* alpha-quartz germania: DFT (PBEsol) energy of formation -1.63 eV/atom; vs experimental value: formation enthalpy -552.3 kJ/mol (hexagonal, 298 K)
* ordered Zr0.25Hf0.75Si (space group Pmm2): DFT (PBE) volume 17.9 Å³/atom
* wurtzite cadmium sulphide (space group P63mc): DFT-LDA volume 24.2 Å³/atom; vs experimental value: volume 25.12 Å³/atom (diffraction)
* Zn3CdS3Se (space group Amm2): DFT (PBE) volume 22.4 Å³/atom